Simulation summary

Crystal	Space group	System	lab value	Theory	Remark	Result
tetragonal Ca16Ge15N32Ti	I-4, #82	-	-	r2SCANh	-	E_f -0.84 eV atom⁻¹
calcite CCaO3	R-3c, #167	-	bulk modulus 73.2 GPa (calcite)	r2SCAN+rVV10	-	compression modulus 87 GPa
(012) monoclinic B4Co3Mn surface	Pm, #6	-	-	RPBE	-	E_ad of H using RPBE -0.354 eV; *CO adsorption energy ΔE from RPBE -1.31 eV; ΔE_H* − ΔE_CO* from RPBE 0.96 eV
La36W5AsO72	P-1	-	-	DFT-r2SCAN	the magnetic order is undecided	net magnetic moment μ 0.01 Bohr magnetons per atom
CdIn2S4	Fd-3m	-	band gap 2.2 eV (spinel, 298 K, indirect)	DD-RSH-CAM with spin-orbit coupling	-	theoretical energy band gap 2.59 eV
(10-11) trigonal BaO6Ru2 surface	P-31m, #162	sites: 1	-	RPA, on RPBE's structures	-	RPA adsorption energy of H -1.02 eV
beta-Si3N4	P63/m	-	-	G0W0 from r2SCAN	-	theoretical difference between the direct and fundamental G0W0 band gaps without excitonic effects 0.23 eV
rhombohedral La3O6Sc	R-3, #148	-	-	an optimally tuned hybrid (PBE-based, with a spin-orbit correction)	-	min. direct gap minus E_g (optimally tuned hybrid DFT) 0.00 eV
(0001) rhombohedral Be3Ta surface	R-3m, #166	-	-	DFT-r2SCAN	on the TaBe2 side of (0001), with the saddle 0.33 eV below the gas	r2SCAN H2(g) dissociative chemisorption barrier 0 eV
cubic antiperovskite NNi3Zn	-	-	band gap 0 eV (perovskite, a metal, no gap)	DFT-r2SCAN	-	theoretical energy band gap 0.00 eV
(110) orthorhombic La3OZn surface	Imma, #74	-	-	DFT-r2SCAN	-	ΔE_ads of undissociated N2 at the r²SCAN level -3.11 eV
hexagonal CuKSe	P6_3/mmc, #194	neutral vacancy on the K sublattice	-	DFT-r2SCAN	-	ΔM_tot per vacancy 0.00 μB
cubic B12Pr	Fm-3m, #225	-	-	DFT-r2SCAN	-	cell volume per atom 8.4 Å³/atom
2H-LiS2Ta	P6_3/mmc, #194	-	-	DFT-r2SCAN	-	E_f -1.45 eV atom⁻¹
(10-1) monoclinic NdO6Sr2Ta surface	P2_1/c, #14	-	-	DFT-r2SCAN	with the H2O split	ΔE_ads(H2O) at a metal/metalloid cation site -2.11 eV; cation-site adsorption energy of CO relative to that of H2O 1.73 eV
tetragonal Si3Y	I4/mmm, #139	-	-	DFT-r2SCAN	-	cell volume per atom 17.7 Å³/atom
tetragonal Nb5Ni4P4	I4/m, #87	-	-	DFT-r2SCAN	-	shear modulus 119 GPa; Young's modulus 303 GPa
trigonal CaIr2P2	P3_221, #154	-	-	the study of doping limits (r2SCAN+rVV10, against HSE06's band edges)	-	VBM-referenced Fermi energy at the hole-doping limit -1.15 eV
(01-11) trigonal CIn4N3Ti8 surface	P-3m1, #164	-	-	DFT-r2SCAN	-	surface energy per unit area 1.73 J m-2
(20-1) monoclinic KSTl surface	P2_1/m, #11	-	-	r2SCAN+rVV10	-	surface energy per unit area 0.31 J m-2
cubic BeNi	Pm-3m, #221	-	-	DFT-r2SCAN	-	rms Fermi velocity 4.91 10⁵ m/s; intraband plasma frequency for a-axis polarisation 6.59 eV; ω_p,b 6.59 eV; plasma frequency ω_p along c 6.59 eV
FeTi4S8	C2/m	-	volume 17.82 Å³/atom (diffraction)	DFT-r2SCAN	-	cell volume per atom 18.0 Å³/atom
(11-21) hexagonal NdPt5 surface	P6/mmm, #191	-	-	the study of adsorption in BEEF-vdW (on RPBE's structures)	-	BEEF-vdW ensemble spread of the O* binding energy 0.25 eV
cubic Lu2Mn2O7	Fd-3m, #227	-	-	DFT-r2SCAN	-	E_f -2.93 eV atom⁻¹
MgCo2B2	I4/mmm	no spin	-	DFT-r2SCAN	-	E_f -0.23 eV atom⁻¹
rhombohedral AsInSeZn	R3m, #160	-	-	r2SCAN+rVV10	-	theoretical energy band gap 0.62 eV
Li3PdCu3	I4mm	(001) surface	-	RPBE	-	E_ad of H using RPBE -0.47 eV; E_ad of S using RPBE -2.41 eV; DFT-RPBE ΔΔE_ads(H − S) 1.94 eV
o-MoPRu	-	-	-	a calculation of the electrons' pair interaction (RPA screening on LDA's bands, with Morel-Anderson retardation)	-	Morel–Anderson pseudopotential for 25 meV phonons 0.13
Sr24SnNb15O64	R3m	-	-	DFT-r2SCAN	the magnetic order is undecided	net magnetic moment μ 0.01 Bohr magnetons per atom
Na3Mg4Sn4	Immm	-	-	r2SCAN+rVV10	-	E_f -0.23 eV atom⁻¹
cubic BaBiO3	Pm-3m, #221	-	-	DFT-r2SCAN	-	shear modulus 65 GPa; Young's modulus 165 GPa
cubic ordered Mg0.75Cd0.25Se	P-43m, #215	-	-	r2SCAN+rVV10	-	minimum anti-site pair energy 0.00 eV